[SevenNet-l3i5 (machine-learned potential)] Fe2Si (diiron silicide) (P-3m1), +0.5% (0001) biaxial strain: volume = 10.8 A^3/atom
[PBEsol] Al2 Ni1 Ti1 (Cmcm): B_0 = 137 GPa
[rev-vdW-DF2] Hf1 Te1 (P-6m2), under 4 GPa: volume = 22.8 A^3/atom
[HSE06] Ru2NiAl3 (P4/mmm) (remark: without LO-TO splitting): highest optical phonon frequency at Γ = 379 1/cm
[HSE06] Zn2TiO4 (zinc orthotitanate) (Pbam): calculated smallest direct gap = 3.917 eV [lab value: Zn2TiO4 (cubic inverse spinel, Fd-3m): optical gap 3.44 eV (direct Tauc plot, phase assigned within multiphase powder, diffuse reflectance Tauc plot)]
[rVV10] GeSe2 (germanium diselenide) (P63mc) (remark: doubtful: it relaxed to a cell whose proportions differ from the given one's by over 8%): lowest zone-center optical phonon frequency (negative if imaginary) = 22.62 1/cm
[r2SCAN] VFe3 (Pm-3m), +1% uniaxial strain along [111], other dimensions held (remark: doubtful): lowest zone-center optical phonon frequency (negative if imaginary) = 171.0 1/cm
[r²SCAN+rVV10] Bi2 Se2 Sn1 Te2 (R3m): volume = 31.3 A^3/atom
[SevenNet-0 (machine-learned potential)] CrSi2 (chromium disilicide) (I4/mmm) (remark: without LO-TO splitting): highest optical phonon frequency at Γ = 438 1/cm [lab value: CrSi2 (P6422): highest zone-centre phonon 456 cm⁻¹ (single crystal, 295 K, circularly polarised Raman)]
[SevenNet-l3i5 (machine-learned potential)] Co3 Cu1 W2 (R-3m): Hill-averaged shear modulus G_H = 127.6 GPa, Hill-averaged Young's modulus = 332.9 GPa, C11 = 486.4 GPa, C12 = 182.6 GPa, C13 = 198.9 GPa, C33 = 420.5 GPa
[GLLB-SC] Mg2SeTe (R-3m), -1.6% biaxial strain in the (0001) plane: calculated VBM–CBM gap = 1.69 eV
[PBEsol] Au2 In1 Pd1 (I-4m2): lowest zone-center optical phonon frequency (negative if imaginary) = 84.23 1/cm
[PET-OMAD-S (machine-learned potential)] fluorite-type AuIn2, +0.8% uniaxial strain parallel to [111]: lowest zone-center optical phonon frequency (negative if imaginary) = 114.8 1/cm
[AFQMC] B3 zinc oxide: B_0 = 154 GPa [lab value: ZnO (P63mc): bulk modulus 143.6 GPa (ultrasonics)]
[PBEsol] Ge1 Si6 Sn3 (R3m): lowest zone-center optical phonon frequency (negative if imaginary) = 39.83 1/cm
[r2SCAN] C1 F1 N2 Y1 (Cmcm): polycrystalline shear wave velocity = 3.612 km/s, θ_D from the mean sound velocity = 525.2 K
[OFR2] rock-salt magnesium selenide: volume = 19.9 A^3/atom
[AM05] Cr1 Cu8 (I4/mmm): magnetic moment per atom = 0.45 μB per atom
[optB88-vdW] Fe4AsP (Imma) (remark: not the ground state): magnetic moment per atom = 1.04 μB per atom
[Stillinger-Weber (force field)] Hg4 S1 Se3 (P3m1): Hill-averaged shear modulus G_H = 20.01 GPa, Hill-averaged Young's modulus = 53.59 GPa, C11 = 83.87 GPa, C12 = 43.57 GPa, C13 = 39.21 GPa, C33 = 87.54 GPa
[PBEsol] Li1 O6 Ru1 Sb2 (R3), cell parameters taken from LiRuBi2O6: average nearest-neighbour interatomic distance = 2.039 angstrom, mean distance between the antimony site and the 6 closest atoms = 2.235 angstrom
[r²SCAN0] Tl2MnCl5Br (I4mm): magnetic moment per atom = 0.33 μB per atom
[r2SCAN] Au2 Ga1 In3 Ti2 (Fmmm): average bond length from Ga to its 12 closest atoms = 2.964 angstrom
[MACE-MPA-0+D3(BJ) (machine-learned potential)] K2 Na1 O9 Ta3 (P-3m1): C44 = 136.2 GPa, Poisson's ratio from the Hill-averaged bulk and shear moduli = 0.249, v_L (polycrystal) = 6.980 km/s, polycrystalline shear wave velocity = 4.035 km/s, θ_D from the mean sound velocity = 570.9 K
[SevenNet-0 (machine-learned potential)] Al1 Ga3 P2 Sb2 (R3m): volume = 25.1 A^3/atom
[HSE06] Mo5 Ta1 (C2/m): DOS near E_F (about ±0.2 eV) = 0.378 states/eV per atom
[MS0] Ca1 Pd2 Zr1 (P4/mmm): formation energy per atom = -0.73 eV/atom
[HSE06] Al3 Pd2 Sc3 Si1 (P-62m) (remark: without LO-TO splitting): highest optical phonon frequency at Γ = 327 1/cm
[PBEsol] Be2PN3 (Cmc21): volume = 7.8 A^3/atom
[PBEsol] Ir4 Sc1 Y3 (P4/mmm): formation energy per atom = -0.79 eV/atom
[EAM (force field)] Co1 Fe2 (P-3m1), +3% biaxial strain parallel to (0001), zero out-of-plane strain (remark: without LO-TO splitting): highest optical phonon frequency at Γ = 290 1/cm
[PET-MAD-S 1.6 (machine-learned potential)] Li2O (P42/mnm), -0.75% uniaxial strain along [100]: volume = 9.3 A^3/atom [lab value: unstrained Li2O (Fm-3m): volume 8.22 Å³/atom (diffraction)]